| compound | symmetry | system | experiment | functional | remark | result |
|---|---|---|---|---|---|---|
| ZrPtS4 | - | nanosheet | - | DFT-HSE06 | - | calculated band gap 1.6 eV |
| trigonal SnZr2CGe2 | P3m1 | - | - | DFT-PBEsol | doubtful: the result may have an error that comes from the set-up or the analysis | mean distance from the Zr site to its first shell of neighbours 2.502 Å |
| hexagonal NaInGeS4 | P63 | at 8 GPa | - | DFT-PBE | - | volume 24 Å³ per atom |
| trigonal Al3Pd2 | P-3m1 | on the lattice of Al3Ni2 | - | DFT-PBE | - | density of states within about 0.2 eV of the Fermi level 0.209 states/eV per atom |
| Ir7Pt | Cmmm | -2.4% biaxial strain in the (010) plane | - | DFT-r2SCAN | - | lattice constant a 5.330 Å; lattice constant b 7.891 Å; lattice constant c 5.333 Å; density 22.81 g/cm³; mean distance to the nearest neighbour 2.655 Å; shortest distance from Pt to its first shell of neighbours 2.665 Å |
| brookite TiO2 | - | - | volume 10.72 Å³/atom (diffraction) | Buckingham (force field) | - | volume 11 Å³ per atom |
| rhombohedral PdCo3 | R-3m | - | - | DFT-PBE | - | net magnetic moment 1.3 μB per atom |
| Cu2InAlO4 | P-3m1 | - | - | vdW-DF-C09 | doubtful: it includes the strain energy of another functional's geometry | formation energy -1.7 eV per atom |
| rhombohedral Ba3LuV4O12 | R-3m | - | - | PBE+U | - | net magnetic moment 0.1 μB per atom |
| PbGe | F-43m | - | - | PW91 | - | formation energy 0.2 eV per atom |
| GeS | - | nanosheet, +1.5% biaxial strain in its plane | - | RPBE | - | ionization potential 5.1 eV |
| rock-salt InN | Fm-3m | - | InN (P63mc): volume 15.39 Å³/atom (diffraction) | DFT (LDA) | - | volume 12 Å³ per atom |
| orthorhombic TiTaAl2 | Pmmm | at 3 GPa | - | SevenNet-0 (machine-learned potential) | without LO-TO splitting | highest zone-center phonon frequency 311 cm⁻¹ |
| HfZrS3Se | - | nanosheet | - | rev-vdW-DF2 | - | calculated band gap 0.7 eV |
| trigonal CdZn4S5 | P3m1 | - | - | DFT-PBEsol | - | volume 20 Å³ per atom |
| NiPO3 | - | nanosheet, on the lattice of TiPO3 | - | WC | - | electron affinity 6.4 eV |
| tetragonal CuVO2S | P4/mmm | - | - | DFT-PBE | - | density of states within about 0.2 eV of the Fermi level 0.277 states/eV per atom |
| rhombohedral InGaO3 | R3c | +1.6% biaxial strain in the (0001) plane | - | PET-MAD-S 1.6 (machine-learned potential) | without LO-TO splitting | highest zone-center phonon frequency 635 cm⁻¹ |
| rhombohedral Mg2ZrTiS6 | R3 | - | - | PET-OMat-S (machine-learned potential) | - | volume 20 Å³ per atom |
| trigonal Ge3Si | P3m1 | -0.75% biaxial strain in the (0001) plane | - | B3PW91 | - | calculated band gap 1.2 eV |
| orthorhombic TaIr3O8 | Cmmm | - | - | DFT-PBE | - | calculated band gap 0.0 eV |
| orthorhombic GeO | Cmce | - | - | r2SCAN+rVV10 | - | density 5.038 g/cm³; mean distance to the nearest neighbour 1.934 Å; lattice constant a 4.445 Å; lattice constant b 4.736 Å; lattice constant c 11.10 Å; mean distance from the Ge site to its 4 nearest neighbours 2.143 Å |
| Na2MgC2O6 | R-3 | - | - | HSE06+D3(BJ)-ATM | - | calculated smallest direct gap 6.534 eV |
| orthorhombic Hf3TiO8 | Pmm2 | - | - | DFT-PBEsol | - | lattice constant a 3.504 Å; lattice constant b 7.040 Å; lattice constant c 5.140 Å; density 9.315 g/cm³; mean distance to the nearest neighbour 1.992 Å |